Calculated properties

We ran r²SCAN on C15 TaCr2 (uniaxial strain ∥ [111]: +1%) and found that its lattice constant a is 6.902 Å, its theoretical density is 11.52 g/cm3, its mean nearest-neighbour (NN) spacing is 2.573 Å, its shortest bond length from Ta to its first coordination sphere is 2.850 Å, its distance from Ta to its farthest first-shell neighbor is 3.011 Å and its mean transverse normal strain is -0.330 %. Experimentally, unstrained TaCr2 (C14, P63/mmc) has a density of 11.2 g/cm³. Experimentally, unstrained TaCr2 (Fd-3m) has a = 6.985 Å.

When Cd2SeTe (R3m) is calculated with r²SCAN, the lattice constant a is 4.490 Å, the c-axis length is 22.00 Å, the theoretical density is 5.596 g/cm3, the mean nearest-neighbour (NN) spacing is 2.704 Å, the shortest bond length from Se to its first coordination sphere is 2.655 Å and the distance from Se to its farthest first-shell neighbor is 2.709 Å.

We ran r²SCAN on Ca4Pt2FeNiN2 (I4/mmm) ((001) biaxial strain, ε = -0.8%) and found that its lattice constant a is 6.957 Å, its c-axis length is 7.156 Å, its theoretical density is 6.646 g/cm3, its mean nearest-neighbour (NN) spacing is 2.308 Å, its shortest bond length from N to its first coordination sphere is 1.788 Å and its distance from N to its farthest first-shell neighbor is 1.790 Å.

When V2Al3 (C2/m) is calculated with r²SCAN, the lattice constant a is 9.145 Å, the b-axis lattice constant is 3.379 Å, the c-axis length is 6.425 Å, the theoretical density is 4.236 g/cm3, the mean nearest-neighbour (NN) spacing is 2.600 Å and the ∠(a, c) of the conventional cell is 133.8 degrees.

We ran HSE on BaGaH5 (F-43m) and found that its lattice constant a is 6.984 Å, its theoretical density is 4.135 g/cm3 and its mean nearest-neighbour (NN) spacing is 1.966 Å.

When Ba3P2O8 (R-3m) is calculated with r²SCAN, the lattice constant a is 5.613 Å, the c-axis length is 21.06 Å, the theoretical density is 5.219 g/cm3 and the mean nearest-neighbour (NN) spacing is 1.808 Å. When it is measured, a = 5.604 Å (single crystal, single-crystal diffraction) and the density is 5.25 g/cm³.

When orthorhombic GeS (Pnma) is calculated with r2SCAN+rVV10, the lattice constant a is 10.58 Å, the b-axis lattice constant is 3.606 Å, the c-axis length is 4.421 Å, the theoretical density is 4.124 g/cm3, the mean nearest-neighbour (NN) spacing is 2.424 Å and the shortest bond length from S to its first coordination sphere is 2.424 Å. When it is measured, a = 10.44, b = 3.65, c = 4.3 Å (diffraction, on the paper's own axes) and the density is 4.24 g/cm³ (orthorhombic).

We ran r²SCAN on Ti5Pd (P4/mmm) and found that its lattice constant a is 2.919 Å, its c-axis length is 11.76 Å, its theoretical density is 5.729 g/cm3 and its mean nearest-neighbour (NN) spacing is 2.818 Å.

We ran r²SCAN on Tl3NbO4 (Imm2) and found that its lattice constant a is 6.181 Å, its b-axis lattice constant is 8.409 Å, its c-axis length is 6.591 Å, its theoretical density is 7.465 g/cm3 and its mean nearest-neighbour (NN) spacing is 2.080 Å.

We ran r²SCAN on K2AuBr2Cl2 (Cmmm) ((001) biaxial strain, ε = -1.5%) and found that its lattice constant a is 9.710 Å, its b-axis lattice constant is 10.62 Å, its c-axis length is 4.202 Å, its theoretical density is 3.877 g/cm3, its mean nearest-neighbour (NN) spacing is 2.696 Å and its shortest bond length from K to its first coordination sphere is 3.219 Å.

We ran r²SCAN on ZnInGaSe3Te (P1) and found that its lattice constant a is 5.870 Å, its b-axis lattice constant is 5.875 Å, its c-axis length is 6.905 Å, its theoretical density is 5.248 g/cm3, its mean nearest-neighbour (NN) spacing is 2.488 Å and its mean bond length at the Se site for 3-fold coordination is 2.507 Å.

When BaCa2P2 (P-3m1) is calculated with r²SCAN, the lattice constant a is 4.767 Å, the c-axis length is 7.853 Å, the theoretical density is 3.002 g/cm3, the mean nearest-neighbour (NN) spacing is 2.980 Å, the shortest bond length from Ba to its first coordination sphere is 3.423 Å and the distance from Ba to its farthest first-shell neighbor is 3.423 Å.

We ran r²SCAN on InS (Pnnm) ((001) biaxial strain, ε = -0.5%) and found that its lattice constant a is 4.672 Å, its b-axis lattice constant is 10.62 Å, its c-axis length is 3.972 Å, its theoretical density is 4.951 g/cm3, its mean nearest-neighbour (NN) spacing is 2.519 Å and its shortest bond length from S to its first coordination sphere is 2.519 Å. In experiments on InS (orthorhombic, Pnnm), a = 4.451, b = 10.65, c = 3.946 Å (single crystal, 275 K, single-crystal X-ray diffraction, on the paper's own axes). In experiments on unstrained InS (orthorhombic, Pnnm), the density is 5.2 g/cm³ (298 K).

When Ga5AsSb4 (Cm) is calculated with r²SCAN, the lattice constant a is 14.16 Å, the b-axis lattice constant is 4.275 Å, the c-axis length is 10.46 Å, the theoretical density is 5.490 g/cm3, the mean nearest-neighbour (NN) spacing is 2.578 Å and the ∠(a, c) of the conventional cell is 119.5 degrees.

We ran r²SCAN on AuSn2 (Pnnm) ((010) biaxial strain, ε = +4.5%) and found that its lattice constant a is 5.688 Å, its b-axis lattice constant is 6.553 Å, its c-axis length is 4.186 Å, its theoretical density is 9.247 g/cm3, its mean nearest-neighbour (NN) spacing is 2.753 Å and its shortest bond length from Au to its first coordination sphere is 2.753 Å. When unstrained AuSn2 (Pbca) is measured, the density is 10.168 g/cm³ (296.9 K, specific gravity of alloy at this composition).

We ran r²SCAN on CdZnSe2 (R3m) ((0001) biaxial strain, ε = +1%) and found that its lattice constant a is 4.201 Å, its c-axis length is 20.46 Å, its theoretical density is 5.351 g/cm3, its mean nearest-neighbour (NN) spacing is 2.511 Å, its shortest bond length from Se to its first coordination sphere is 2.445 Å and its distance from Se to its farthest first-shell neighbor is 2.650 Å.